Simulation summary

Q: What does r²SCAN+rVV10 give for AgWO3(OH)·H2O (P21)?
A: The mean atomic volume is 10.3 Å^3/atom.

Task: estimate the r²SCAN result for K2MgZrO4 (C2/m).
Answer: mean atomic volume 13.7 Å^3/atom

Task: estimate the rev-vdW-DF2 result for LiPbO(OH) (P4/nmm).
Answer: mean atomic volume 12.2 Å^3/atom

Task: estimate the r²SCAN result for α-lithium azide.
Answer: mean atomic volume 11.0 Å^3/atom

Q: What does r²SCAN give for KIn(SeO₃)₂ (P3̄)?
A: The mean atomic volume is 17.4 Å^3/atom.
Experimentally, KIn(SeO3)2 (Pnma) has a volume of 15.22 Å³/atom (200 K, diffraction).

Q: What does optB86b-vdW give for Hg₃(BF₄)F (I4̄)?
A: The mean atomic volume is 26.8 Å^3/atom.

Q: What does r²SCAN+rVV10 give for ThScInSn5 (P4/mmm) (no spin)?
A: The mean atomic volume is 25.0 Å^3/atom.

Q: What does r²SCAN+rVV10 give for Pt₂OCl₂ (I4₁/amd)?
A: The mean atomic volume is 20.3 Å^3/atom.

Q: What does r²SCAN give for bismuth orthotantalate (C222₁)?
A: The mean atomic volume is 18.1 Å^3/atom.
As measured, BiTaO4 (Pnna) has a volume of 13.72 Å³/atom (diffraction).

Task: estimate the r²SCAN+rVV10 result for Ti₂In₅ (P4/mbm).
Answer: mean atomic volume 21.3 Å^3/atom

Task: estimate the r²SCAN result for Ba2Cd(BO3)2 (C2/m).
Answer: mean atomic volume 13.7 Å^3/atom

Q: What does r²SCAN give for PtZn₃P₂ (P4̄m2)?
A: The mean atomic volume is 15.9 Å^3/atom.

Q: What does r²SCAN+rVV10 give for Rb₆CdBr₈F₃₂ (P422)?
A: The mean atomic volume is 18.1 Å^3/atom.

Task: estimate the r²SCAN result for ScPd5H4 (C2).
Answer: mean atomic volume 10.8 Å^3/atom

Task: estimate the PBE result for Hf4N5 (C2/m).
Answer: mean atomic volume 12.9 Å^3/atom

Task: estimate the r²SCAN+rVV10 result for Na4WMo3O14 (P1).
Answer: mean atomic volume 12.3 Å^3/atom